We ran HSE on Ba4 Na1 O12 Ta3 in Im-3m (applied [110]–[001] shear of +3%) and found that its calculated minimum direct band gap is 4.562 eV, its strain energy is 3.284 meV/atom and its shear stress component is 2.477 GPa.
We ran PET-MAD-S 1.6 (machine-learned potential) on Pt4 S1 Se9 Ti1 in P3m1 (remark: doubtful: it includes the strain energy of another functional's geometry) and found that its formation energy from the elements is -0.64 eV/atom.
We ran rVV10 on C6H9FO4 in P212121 (external pressure of 6 GPa) and found that its lowest optical-branch frequency at the BZ center (negative for an imaginary mode) is 52.16 cm⁻¹.
When C4H11NO2S (Pmn21) is measured, the volume is 8.89 Å³/atom (100 K, diffraction). When C4H11NO2S in Pmn21 is calculated with rVV10 (remark: doubtful: two programs disagree under rVV10), the volume is 8.5 Å³/atom.
When Cu9In2Ge in P4/mmm is calculated with HISS, the density of states within about 0.4 eV of the Fermi energy is 0.242 states/eV per atom.
We ran HSE on Hg1 Mg3 S3 Te1 in P3m1 and found that its calculated VBM–CBM gap is 0.88 eV.
We ran GW (G0W0@PBEsol) on Nb1 O10 Ta3 in Cm (external pressure of 8 GPa) (remark: doubtful: the cell's symmetry or starting geometry may have kept it from a lower structure) and found that its calculated minimum direct band gap is 4.073 eV.
We ran HSE on Hf3Zr3PdSb2 in P-62m (+3% biaxial strain in the (0001) plane) and found that its calculated VBM–CBM gap is 0.00 eV.